First-principles data

Formula; Space group; System; Functional; Remark; Result; expt.
triclinic Hf1 O8 Ti1 Zr2; P1; -; DFT (LDA); -; ΔH_mix relative to HfZrO4 (P21) and TiZrO4 (P21) 2.732 meV per atom; -
CoNiSi4; P4/mmm; (101) surface, 6.2 Å film; DFT-PBEsol; doubtful; electronic DOS in a window of about ±0.2 eV centered on the Fermi energy 0.223 states/eV per atom; -
orthorhombic Cl1 In1; Cmcm; (100) surface, d_slab = 6.4 Å; DFT (LDA); doubtful: it includes the strain energy of another functional's geometry; surface energy γ 0.34 J m-2; -
C15 YFe2; Fd-3m; -; DFT-PBE; -; a 7.262 Å; a = 7.363 Å
monoclinic O6 Pb1 S2 Sr1; Pm; -; DFT-PBE; -; K0 51 GPa; -
monoclinic As2 Ga1 In2 P1; Cm; (010) surface, d_slab = 6.2 Å; WC; -; E_vac − E_CBM 4.59 eV; -
monoclinic Mg1 O3 Zn2; C2/m; (100) surface, d_slab = 8.9 Å; DFT (LDA); -; E_vac − E_CBM 4.47 eV; -
trigonal La1 O3 Y1; P-3m1; (11-20) surface, d_slab = 7.5 Å; DFT (LDA); -; surface energy γ 1.28 J m-2; -
orthorhombic Al1 Ga1 In1 N5 Sc2; Imm2; -; DFT-PBEsol; -; formation energy per atom -1.04 eV per atom; -
ZrTiO4; I-4m2; (100) surface, 3.9 Å film; DFT-HSE06; -; calculated bandgap 5.34 eV; bulk ZrTiO4 (alloy, Pbcn): band gap = 3.65 eV (diffuse reflectance at room temperature)
trigonal Al2 Co1 Ni2 Ti1; P3m1; (11-20) surface, d_slab = 8.2 Å; SevenNet-0 (machine-learned potential); -; surface energy γ 1.45 J m-2; -
Cd3SeTe2; P63mc; neutral Cd vacancy (next to 4 Te), 36-atom cell, from the pure elements; DFT-PBE; -; defect formation enthalpy ΔHf 2.49 eV; -
monoclinic Al3 Ga1 O6; Cm; neutral v_O (site 5 of 6), 40-atom cell, μi = μi(pure element); PBE+D3; doubtful: it includes the strain energy of another functional's geometry; defect formation enthalpy ΔHf 6.56 eV; -
PbSn2SSe2; P3m1; -; DFT-PBEsol; -; "shear modulus (VRH average) 31.96 GPa; E_Hill 80.70 GPa; second-order elastic constant C11 97.29 GPa; second-order elastic constant C12 28.92 GPa; second-order elastic constant C13 43.93 GPa"; -
Al2InGaSb4; P-42m; -; PET-OMat-S (machine-learned potential); -; "shear modulus (VRH average) 25.16 GPa; E_Hill 63.74 GPa; ω_max(Γ) of the simulation cell 305.2 cm^-1; ΔH_mix relative to Al3InSb4 (P-43m) and InGa3Sb4 (P-43m) 1.349 meV per atom; ν_VRH 0.267; empirically predicted hardness HV 3.800 GPa"; -
tetragonal Ge2 Ru2 Th1; I4/mmm; neutral v_Ru, 25-atom cell, μi = μi(pure element); DFT-PBEsol; -; defect formation enthalpy ΔHf 1.40 eV; -
Se1 Te1 W1; -; neutral Se_Te in a sheet, +1.2% in-plane biaxial strain, 36-atom supercell; DFT (LDA); doubtful; E_vac − E_VBM 5.81 eV; -
m-LaNbO4; -; (010) surface, d_slab = 5.7 Å; HSE06@PBE; -; E_vac − E_VBM 8.01 eV; -
orthorhombic C1 N4 Si2; Aea2; (100) surface, d_slab = 11.1 Å; optB88-vdW; -; E_vac − E_VBM 6.73 eV; -
cubic F6 K2 Mg1 Zn1; Fm-3m; -; PET-MAD-S 1.6 (machine-learned potential); -; "shear modulus (VRH average) 45.47 GPa; E_Hill 115.1 GPa; ω_max(Γ) of the simulation cell 535.5 cm^-1; ΔH_mix relative to KMgF3 (Pm-3m) and KZnF3 (Pm-3m) 1.347 meV per atom; ν_VRH 0.266; polycrystalline longitudinal sound velocity 6.264 km s⁻¹"; -
triclinic Nb1 Si8 Ta1 W2; P-1; -; DFT-PBEsol; -; K0 209 GPa; -
rhombohedral Ga1 Sb1 Se2 Te1; R3m; two-dimensional structure, 3 ML; DFT (LDA); -; DOS at EF 0.147 states/eV per atom; -
Si; -; (111) surface, slab thickness 15.7 Å, H-passivated; DFT (LDA); -; E_vac − E_CBM 4.05 eV; -
hexagonal Ge3 N8 Si3; P-6; C_N (next to 3 Ge), 1 of 16 replaced; DFT-PBEsol; doubtful; "total magnetic moment per cell 0.500 Bohr magnetons; largest local magnetic moment (spin contribution) 0.119 Bohr magnetons"; -
tetragonal Ca2 Cr1 Mo1 O8; I-4m2; -; TPSS; doubtful; electron effective mass m* 2.09 m₀; -
C14 ScMn2; -; (10-10) surface, d_slab = 8.4 Å; RPBE; doubtful: it includes the strain energy of another functional's geometry; surface energy γ 2.01 J m-2; -
HfZrB4; Immm; -; revTPSS; doubtful: it includes the strain energy of another functional's geometry; formation energy per atom -1.12 eV per atom; -
tetragonal Ag6 Br1 Cl1 Cr2 O8; P4mm; -; PET-MAD-S 1.6 (machine-learned potential); -; "shear modulus (VRH average) 9.55 GPa; E_Hill 27.21 GPa; ω_max(Γ) of the simulation cell 839.0 cm^-1; ν_VRH 0.424; polycrystalline longitudinal sound velocity 3.574 km s⁻¹; transverse sound velocity vt of the polycrystalline aggregate 1.299 km s⁻¹"; -
In4Se3S; C2/m; sheet, 2 layers; r²SCAN+D4; -; calculated minimum direct band gap 1.632 eV; -
trigonal F6 Rb2 Sn1; P-3; neutral v_Rb, 27-atom cell, μi = μi(pure element); DFT-PBE; -; defect formation enthalpy ΔHf 6.91 eV; -
fcc In; -; -; DFT-PBEsol; -; "electronic DOS in a window of about ±0.2 eV centered on the Fermi energy 0.425 states/eV per atom; average vF 15.10 10⁵ m/s"; -
tetragonal C2 Ta1 Ti1; P4/mmm; Hf_Ti, 1 of 8 replaced; DFT-PBEsol; -; substitution energy E_sub 0.03 eV; -